First-principles data

ScBN2 (P3m1) was studied in DFT-PBE (remark: without LO-TO splitting), where its highest zone-center phonon equals 1103 cm⁻¹.
cadmium telluride (ε_[001] = +3.6%, uniaxial) was studied in rSCAN (remark: without LO-TO splitting), where its highest zone-center phonon equals 137 cm⁻¹. In the lab, unstrained CdTe (F-43m) shows a highest zone-centre phonon of 141 cm⁻¹ (Raman scattering).